compound  space group  system  theory  remark  result  experiment
Hf4N2O5  I4cm, tetragonal  -  r2SCAN+D3(BJ)-ATM  -  volume 11.6 Å³/atom  -
ZrHf4N4  I4/m, tetragonal  -  r2SCAN+SOC  -  volume 13.0 Å³/atom  -
InGaZnO4 (indium gallium zinc oxide)  R3m, rhombohedral  -  AM05  -  theoretical band gap 1.21 eV  InGaZnO4 (R-3m): band gap = 3.27 eV (powder, optical gap)
NaIBr2  R-3m, rhombohedral  -  DFT-HSE06  -  theoretical smallest direct gap 2.472 eV; hole mass (harmonic mean over directions) 1.472 m_e  -
ordered Ge0.5Sn0.25Si0.25O2  Pmmm, orthorhombic  -1% uniaxial deformation along [001]  DFT-HSE06  -  theoretical band gap 3.65 eV  -
CoMoW  P3m1, trigonal  -  EAM (force field)  -  bulk modulus 144 GPa  -
AgEuTeF  P4/nmm, tetragonal  -  DFT-PBEsol  without LO-TO splitting  highest zone-center phonon 246 cm-1  -
C6H18F2N2Pd  C2/m, monoclinic  -  r2SCAN+rVV10  -  theoretical smallest direct gap 2.673 eV  -
HgKH3  Pm-3m, cubic  -  DFT-PBEsol  -  Poisson's ratio (Hill average) 0.305; longitudinal speed of sound in a polycrystal 3.535 km/s; transverse speed of sound in a polycrystal 1.874 km/s; elastic Debye temperature 263.8 K  -
FeMn2Ba3O9  P3m1, trigonal  (0001) plane strained biaxially by +0.75%  MACE-MPA-0 (machine-learned potential)  doubtful  volume 13.2 Å³/atom  -
Ga4NiCo2Y  R-3m, rhombohedral  -0.5% uniaxial deformation along [0001]  DFT-HSE06  -  density of states within about 0.2 eV of the Fermi level 0.371 states/eV per atom; energy relative to the unstrained cell 0.188 meV/atom; uniaxial stress, positive in tension -0.725 GPa  -
Ni2WTiSi2  P21/m, monoclinic  -  PET-OMat-S (machine-learned potential)  without LO-TO splitting  highest zone-center phonon 422 cm-1  -